Within RPBE, Ag2AuSb [#156] is found to have a volume of 21.2 Å3/atom.
When BPO4 (I-4) is measured, the volume is 10.38 Å³/atom (diffraction). Within MACE-MPA-0 (machine-learned potential), cristobalite-type BPO4 [#82] is found to have a volume of 11.1 Å3/atom.
Within SevenNet-l3i5 (machine-learned potential), CuAu-ordered AlGaAs2 [#115] (uniaxially strained by -1.2% along [001]) is found to have a volume of 23.7 Å3/atom.
Hf2TaN3 [#187] was studied in DFT-PBEsol, where its volume equals 11.3 Å3/atom.
When Mg2CaSb2 (P-3m1) at ambient pressure is measured, the volume is 28.51 Å³/atom (diffraction). Within DFT-PBEsol, Mg2CaSb2 [#164] (at 3 GPa) is found to have a volume of 26.2 Å3/atom.
Ag2Sc [#139] was studied in PET-OMAD-S (machine-learned potential), where its volume equals 18.0 Å3/atom.
Experiment gives GeP3 (R-3m) a volume of 17.81 Å³/atom (diffraction). GeP3 [#166] was studied in PBE+rVV10L, where its volume equals 17.9 Å3/atom.
SrCa3O4 [Pm-3m] was studied in PET-OMAD-S (machine-learned potential), where its volume equals 14.4 Å3/atom.
As measured, FeSe2 (Pnnm) at ambient pressure has a volume of 16.51 Å³/atom (148 K, diffraction). Within DFT (r2SCAN), marcasite-type FeSe2 [Pnnm] (at 2 GPa) is found to have a volume of 16.2 Å3/atom.
In the lab, MgB2 (P6/mmm) shows a volume of 9.68 Å³/atom (diffraction). Within DFT-PBEsol, AlB2-type MgB2 is found to have a volume of 9.5 Å3/atom.
In the lab, V3Si (Pm-3n) at ambient pressure shows a volume of 13.03 Å³/atom (diffraction). Within DFT-PBEsol, A15 V3Si [Pm-3n] (at 3 GPa) is found to have a volume of 12.4 Å3/atom.
Experimentally, TaN (P-62m) at ambient pressure has a volume of 11.34 Å³/atom (diffraction). epsilon-TaN [#189] (at 6 GPa) was studied in DFT-PBEsol, where its volume equals 11.0 Å3/atom.
Measurements on unstrained SiC (P63mc) find a volume of 10.34 Å³/atom (diffraction). 2H-SiC [#186] (uniaxially strained by -2.4% along [0001]) was studied in Vashishta (force field), where its volume equals 10.1 Å3/atom.
Measurements on AuTa3 (Pm-3n) find a volume of 17.78 Å³/atom (diffraction). AuTa3 [#225] was studied in DFT-PBE, where its volume equals 17.9 Å3/atom.
Within SevenNet-l3i5 (machine-learned potential), CdPt [#123] is found to have a volume of 17.6 Å3/atom.
Within DFT (r2SCAN), MoAlC2 [#187] is found to have a volume of 11.5 Å3/atom.
In the lab, BePd (Pm-3m) shows a volume of 11.13 Å³/atom (diffraction). B2 BePd [#221] was studied in SCAN, where its volume equals 11.0 Å3/atom.
AlCu2Ni [#216] was studied in DFT (r2SCAN), where its volume equals 11.7 Å3/atom.
Within AM05, WGeSi [#107] is found to have a volume of 14.2 Å3/atom.
Experimentally, unstrained ZrAs (P63/mmc) has a volume of 20.16 Å³/atom (diffraction). TiP-type ZrAs (ε_biax = +1% in the (0001) plane) was studied in DFT (r2SCAN), where its volume equals 20.7 Å3/atom.
chalcopyrite GaCuTe2 [#122] was studied in DFT-PBEsol, where its volume equals 26.8 Å3/atom.
NbTa2N3 [#155] (ε_biax = +1.2% in the (0001) plane) was studied in DFT (r2SCAN), where its volume equals 11.0 Å3/atom.
TaHfC2 [#123] was studied in DFT-PBEsol, where its volume equals 11.5 Å3/atom.
In the lab, unstrained GaRu (Pm-3m) shows a volume of 13.64 Å³/atom (diffraction). Within DFT (LDA), B2 GaRu [#221] (ε_biax = +1% in the (110) plane) is found to have a volume of 13.3 Å3/atom.
Measurements on Si (Fd-3m) find a volume of 20.02 Å³/atom (diffraction). Within spline MEAM (force field), diamond cubic Si is found to have a volume of 20.0 Å3/atom.
Experimentally, unstrained PtS (P42/mmc) has a volume of 18.36 Å³/atom (diffraction). Within GFN1-xTB (tight binding), PtS [#131] (ε_biax = -1.5% in the (001) plane) (remark: doubtful: it relaxed to a cell whose proportions differ from the given one's by over 8%) is found to have a volume of 18.4 Å3/atom.
Hg2CdLa3 [#164] was studied in DFT (r2SCAN), where its volume equals 29.8 Å3/atom.
AlB2-type NbB2 [P6/mmm] was studied in r²SCAN+D3(BJ), where its volume equals 9.1 Å3/atom.
TaMo3 [P4/mmm] was studied in DFT-PBEsol, where its volume equals 15.8 Å3/atom.
In experiments on unstrained Cu (Fm-3m), the volume is 11.58 Å³/atom (diffraction). Cu [#225] (uniaxially strained by +1% along [111]) was studied in PBE+D3, where its volume equals 11.4 Å3/atom.
Within DFT-PBE, PtAg [#123] is found to have a volume of 16.6 Å3/atom.
Experimentally, CdTe (F-43m) has a volume of 34.01 Å³/atom (diffraction). Within PET-OMAD-S (machine-learned potential), rock-salt CdTe is found to have a volume of 26.9 Å3/atom.